Simulation summary

compound; space group; functional; remark; ΔHf [eV per atom]; measured
chalcopyrite BeGeP₂; -; optPBE-vdW; -; -0.33; -
Zn₄Cs₂Rb₂AsP₃; Cm; DFT (r2SCAN); -; -0.55; -
CdMgK₂P₂; P4̄m2; DFT-PBEsol; -; -0.52; -
HgBeZnTe3; P3m1; PET-MAD-S 1.6 (machine-learned potential); -; -0.37; -
Li6AsP; P-6m2; PET-OMAD-S (machine-learned potential); -; -0.71; -
SnHf₂S₄Te₂; Cm; rVV10; -; -1.00; -
Ti₂TaN₃; P31m; hybrid DFT (HSE06); -; -1.15; -
Sc₆As₂PSe₃; C2/m; BEEF-vdW; -; -1.51; -
Sr₆As₃ICl₂; C2/m; TM; -; -1.69; -
Ta6Ni3Pt; Amm2; DFT-PBEsol; doubtful: it relaxed to a cell whose proportions differ from the given one's by over 8%; -0.25; -
Tl₂ZnSe₄; I4̄2m; r²SCAN+rVV10; -; -0.40; -
L-Mg₂NF; -; DFT-PBEsol; -; -1.84; -
TiP₄; C2/m; DFT-PBEsol; -; -0.47; -
CuTi; Cmmm; DFT-PBEsol; -; -0.08; CuTi (P4/nmm): formation enthalpy = -22.2 kJ/mol (powder, calorimetry)
CoNiGe₂Si₂; R3m; hybrid DFT (HSE06); -; -0.21; -
Pb₂SnS₂I₂; C2/m; PET-MAD-S 1.6 (machine-learned potential); -; -0.71; -
Mn2Pb3Se2Te3; R3m; DFT (LDA); "not the ground state; doubtful: it includes the strain energy of another functional's geometry"; -0.12; -
BaSeBr; Immm; hybrid DFT (HSE06); -; -2.04; -
Na3H2F; I4/mmm; vdW-DF; -; -1.27; -
Ga₈InCd₃; P4̄m2; DFT (r2SCAN); -; 0.13; -
MoCo2Au2; P-3m1; rev-vdW-DF2; -; 0.23; -
AlKO₂; P3̄m1; DFT (r2SCAN); -; -2.60; AlKO2 (Pbca): formation enthalpy = -1141 kJ/mol (298 K)
AuLaO₃; R3̄c; vdW-DF; -; -1.77; -
In3Al2P4Sb; Imm2; PET-OMAD-S (machine-learned potential); -; -0.26; -